Calculated properties

Q: What does r2SCAN+rVV10 give for Ti2CClF (space group P3m1)?
A: The average volume per atom is 13.3 Å³ per atom.

Q: What does r2SCAN+rVV10 give for YSbSe (space group P4/nmm)?
A: The average volume per atom is 25.1 Å³ per atom.

Q: What does r2SCAN+rVV10 give for KTaTe2 (space group R3m)?
A: The average volume per atom is 27.6 Å³ per atom.

Q: What does r2SCAN+rVV10 give for perovskite barium hafnium sulfide?
A: The average volume per atom is 24.4 Å³ per atom.

Q: What does rev-vdW-DF2 give for Se5S (space group P2/c)?
A: The average volume per atom is 24.7 Å³ per atom.

In the lab, Li2MoO4 (R-3) shows a volume of 13.49 Å³/atom (150 K, diffraction).
Task: estimate the r²SCAN result for Li2MoO4 (space group I-4).
Answer: average volume per atom 13.3 Å³ per atom

Task: estimate the r²SCAN result for LiLaPbSi (space group Cmcm).
Answer: average volume per atom 23.3 Å³ per atom

Q: What does r²SCAN give for NaAg2As2 (space group I4/mmm)?
A: The average volume per atom is 21.1 Å³ per atom.

Q: What does r²SCAN give for TbSiBO5 (space group P31)?
A: The average volume per atom is 10.5 Å³ per atom.

Task: estimate the r²SCAN result for Ca6ZrO8 (space group Fm-3m).
Answer: average volume per atom 14.5 Å³ per atom

Q: What does r²SCAN give for CuRh2Se4 (space group Fd-3m)?
A: The average volume per atom is 19.5 Å³ per atom.

Task: estimate the r²SCAN result for Ti2B2H3 (space group R-3m).
Answer: average volume per atom 6.8 Å³ per atom